Compound & Space group & Case & Functional & Remark & Calculated electronic band gap [eV] & experimental value \\
\hline
monoclinic IrSnS4 & C2/m, No. 12 & 2D sheet, 4-layer stack & HSE12 & - & 0.00 & - \\
monoclinic wolframite-type cupric tungstate & P2/c, No. 13 & (001) facet, slab thickness = 5.0 Å & PBEsol+DMFT & not the ground state & 3.10 & bulk CuWO4 (triclinic, wolframite-related, P-1): band gap = 2.3 eV (300 K, optical absorption) \\
tetragonal ordered PbS0.8Se0.2 & I4/m, No. 87 & (100) facet, slab thickness = 9.4 Å & HSE06 & - & 1.65 & - \\
Ti2CoCu & Fm-3m & - & vdW-DF3-opt2 & - & 0.00 & - \\
tetragonal TaTi2Nb12 & I4/m, No. 87 & - & HSE06 & - & 0.00 & - \\
orthorhombic CoTeO3 (cobalt(II) tellurite) & Pnma, No. 62 & (001) facet, slab thickness = 10.5 Å & HSE06 & not the ground state & 3.97 & - \\
monoclinic NiPdIr4Si4 & C2/m, No. 12 & - & HISS & - & 0.00 & - \\
rhombohedral CoPtF6 & R-3, No. 148 & - & r²SCAN & - & 1.38 & - \\
YScCS & P63mc & (11-20) surface, 5.3 Å film & HSE06 & - & 1.12 & - \\
monoclinic Nb5C2 & C2/c, No. 15 & (001) facet, slab thickness = 13.6 Å & r2SCAN+SOC & - & 0.00 & - \\
monoclinic Mo3Te2Se4 & Cm, No. 8 & - & optB88-vdW & - & 0.80 & - \\
monoclinic Ni3Bi2Te2 & C2/m, No. 12 & - & LDA & - & 0.00 & - \\
Co2RhNiAgAl5 & Amm2 & - & vdW-DF3-opt1 & - & 0.00 & - \\
CrIr2 & - & (001) film, about 8 Å thick ({0001} on the underlying hexagonal axes), with Pd for the outermost Ir & PBEsol+DMFT & - & 0.00 & - \\
YAu2Ga2 & I4/mmm & (100) surface, 4.0 Å film & HSE06 & - & 0.00 & - \\
monoclinic LuTaO4 (lutetium orthotantalate) & C2/m, No. 12 & - & HSEsol+SOC & - & 5.41 & - \\
Nb & - & (111) film, about 11 Å thick & HSE06 & - & 0.00 & - \\
Hf4P3O & Cmmm & - & r²SCAN & - & 0.00 & - \\
rhombohedral K4CdBi2 & R-3m, No. 166 & (11-20) facet, slab thickness = 12.2 Å & N12-SX & - & 0.81 & - \\
Sr2GaGeN & P21/m & - & HSEsol & - & 0.50 & - \\
CrB-type YGe & Cmcm & (110) surface, 7.9 Å film & HSE06 & - & 0.00 & bulk YGe (Cmcm): band gap = 0 eV (metallic, no gap) \\
cubic Co11Pb5 & Pm-3m, No. 221 & - & LDA & - & 0.00 & - \\
CsMgTlCl6 & P312 & (11-20) surface, 13.3 Å film & HSE06 & - & 3.17 & - \\
orthorhombic Ba2SiTe4 & Ama2, No. 40 & - & DD-r2SCANH & - & 2.39 & - \\
GdPt2In & P63/mmc & (10-10) surface, 11.8 Å film & HISS & - & 0.00 & - \\
Cs2BeO2 & C2/m & (010) surface, 5.9 Å film & HSEsol & - & 2.83 & - \\
ilmenite-type calcium metastannate & - & (10-11) facet, slab thickness = 9.1 Å & PBEsol & - & 2.22 & bulk CaSnO3 (R-3): band gap = 4.4 eV (powder, optical absorption) \\
monoclinic Ga8Al2N4As5P & Pm, No. 6 & - & r²SCAN & - & 0.00 & - \\
Sc3Ga2N5 & Immm & (001) surface, 7.7 Å film & r²SCAN & - & 0.18 & - \\
orthorhombic Ga2AlPAs2 & Imm2, No. 44 & (010) facet, slab thickness = 11.9 Å & HSE06 & - & 1.62 & - \\
tetragonal WNi3Zn2 & P4/mmm, No. 123 & (110) facet, slab thickness = 7.5 Å & HSE06 & - & 0.00 & - \\
rhombohedral TaW2Mo2 & R-3m, No. 166 & - & LDA & - & 0.00 & - \\